F6MoNaTl2 in Fm-3m, no. 225, +2% (111) biaxial strain by PET-OMat-S (machine-learned potential) (remark: without LO-TO splitting) → highest-frequency Γ mode without LO–TO splitting 484 cm⁻¹
CuIrMg4 in I422, no. 97, at 10 GPa by DFT (PBEsol) (remark: without LO-TO splitting) → highest-frequency Γ mode without LO–TO splitting 353 cm⁻¹
Ir2NiW in I4/mmm, no. 139 by SevenNet-0 (machine-learned potential) (remark: without LO-TO splitting) → highest-frequency Γ mode without LO–TO splitting 144 cm⁻¹
HfSc3Co2 in Fmm2 by HSEsol (remark: without LO-TO splitting) → highest-frequency Γ mode without LO–TO splitting 258 cm⁻¹
BaPb3S4 in Cmmm, +1.6% uniaxial strain along [010], other dimensions held by DFT (PBEsol) (remark: without LO-TO splitting) → highest-frequency Γ mode without LO–TO splitting 245 cm⁻¹
BiCsLi4RbSb in Pmm2, no. 25, at 4 GPa by vdW-DF2 (remark: without LO-TO splitting) → highest-frequency Γ mode without LO–TO splitting 415 cm⁻¹
Cu4Zn2SiGeS8 in Pm, on the lattice of Cu4Cd2SiGeS8 by DFT (PBEsol) (remark: without LO-TO splitting) → highest-frequency Γ mode without LO–TO splitting 465 cm⁻¹
PdMgSn in F-43m by HSE03 (remark: without LO-TO splitting) → highest-frequency Γ mode without LO–TO splitting 224 cm⁻¹
InNaSeTe in R3m, no. 160 by DFT (PBEsol) (remark: without LO-TO splitting) → highest-frequency Γ mode without LO–TO splitting 254 cm⁻¹
cinnabar CdTe in P3_121, no. 152, -1.2% (10-10) biaxial strain by DFT (r2SCAN) (remark: without LO-TO splitting) → highest-frequency Γ mode without LO–TO splitting 167 cm⁻¹; vs observed: unstrained CdTe (F-43m): highest zone-centre phonon = 141 cm⁻¹ (Raman scattering)
Sc2SeTe2 in Cc, no. 9, [010]–[001] shear strain: +4.5% by hybrid DFT (HSE06) (remark: without LO-TO splitting) → highest-frequency Γ mode without LO–TO splitting 281 cm⁻¹
CaIrO3-type MgO3Si, [010]–[100] shear strain: +1.12% by rigid-ion Morse (force field) (remark: without LO-TO splitting) → highest-frequency Γ mode without LO–TO splitting 935 cm⁻¹; vs observed: unstrained MgO3Si (R-3): highest zone-centre phonon = 802 cm⁻¹ (powder, 293 K, Raman spectroscopy)
STe3Zn4 in Cm, no. 8 by PET-OMat-S (machine-learned potential) (remark: without LO-TO splitting) → highest-frequency Γ mode without LO–TO splitting 271 cm⁻¹
2H-S2Sn, [0001]–[11-20] shear strain: +0.75% by DFT-LDA (remark: doubtful: it relaxed to a cell whose proportions differ from the given one's by over 8%; without LO-TO splitting) → highest-frequency Γ mode without LO–TO splitting 335 cm⁻¹; vs observed: unstrained S2Sn (P-3m1): highest zone-centre phonon = 339 cm⁻¹ (single crystal, room-temperature far-infrared reflectivity)
LiMgRh2 in Fm-3m, no. 225 by hybrid DFT (HSE06) (remark: without LO-TO splitting) → highest-frequency Γ mode without LO–TO splitting 411 cm⁻¹
HfTiAuCu in P4mm by PET-OMat-S (machine-learned potential) (remark: without LO-TO splitting) → highest-frequency Γ mode without LO–TO splitting 258 cm⁻¹
Ni2Si3 in P6_3/mmc, no. 194 by AM05 (remark: without LO-TO splitting) → highest-frequency Γ mode without LO–TO splitting 386 cm⁻¹
Mg2Pb3 in R-3m, no. 166, [0001]–[11-20] shear strain: +1.2% by EAM (force field) (remark: doubtful: it relaxed to a cell whose proportions differ from the given one's by over 8%; without LO-TO splitting) → highest-frequency Γ mode without LO–TO splitting 188 cm⁻¹
HfS6SnZr in P312, no. 149 by HSE06+D3(BJ) (remark: without LO-TO splitting) → highest-frequency Γ mode without LO–TO splitting 347 cm⁻¹
B2 CoGa in Pm-3m, at 6 GPa by PET-OMAD-S (machine-learned potential) (remark: without LO-TO splitting) → highest-frequency Γ mode without LO–TO splitting 255 cm⁻¹
Sc4Au3Tl in R-3m, at 3 GPa by HISS (remark: without LO-TO splitting) → highest-frequency Γ mode without LO–TO splitting 230 cm⁻¹
HgMg3S4 in Cmmm, no. 65, [100]–[010] shear strain: +5.4% by DFT (PBEsol) (remark: without LO-TO splitting) → highest-frequency Γ mode without LO–TO splitting 320 cm⁻¹
F6KNaSi in P312, no. 149 by DFT (PBEsol) (remark: without LO-TO splitting) → highest-frequency Γ mode without LO–TO splitting 700 cm⁻¹
GeNb2SiTa2 in P4mm, no. 99 by hybrid DFT (HSE06) (remark: without LO-TO splitting) → highest-frequency Γ mode without LO–TO splitting 406 cm⁻¹
InSb, at 1 GPa by DFT (PBEsol) (remark: without LO-TO splitting) → highest-frequency Γ mode without LO–TO splitting 178 cm⁻¹; vs observed: InSb (zincblende, F-43m) at ambient pressure: highest zone-centre phonon = 179.6 cm⁻¹ (300 K, polarized micro-Raman)
CdS2Sn in C2/m, no. 12, in the unit cell of PbSnS2 by PET-OMat-S (machine-learned potential) (remark: without LO-TO splitting) → highest-frequency Γ mode without LO–TO splitting 208 cm⁻¹
Ga7InS2Se6 in P3m1, no. 156 by r2SCAN+D3(BJ) (remark: without LO-TO splitting) → highest-frequency Γ mode without LO–TO splitting 329 cm⁻¹
Ga4S3Te in P3m1, no. 156, -2.25% (0001) biaxial strain by PBEsol+D3(BJ) (remark: without LO-TO splitting) → highest-frequency Γ mode without LO–TO splitting 367 cm⁻¹
C3NTi4V4 in I4mm, no. 107 by DFT (r2SCAN) (remark: without LO-TO splitting) → highest-frequency Γ mode without LO–TO splitting 661 cm⁻¹
Ge3S4Sn in Pm, no. 6 by r2SCAN+rVV10 (remark: without LO-TO splitting) → highest-frequency Γ mode without LO–TO splitting 328 cm⁻¹
MoO5W in Amm2, no. 38 by DFT (PBEsol) (remark: without LO-TO splitting) → highest-frequency Γ mode without LO–TO splitting 764 cm⁻¹
BiSbSe3 in R3m, no. 160, at 3 GPa by PET-OMat-S+D3(BJ) (machine-learned potential) (remark: without LO-TO splitting) → highest-frequency Γ mode without LO–TO splitting 209 cm⁻¹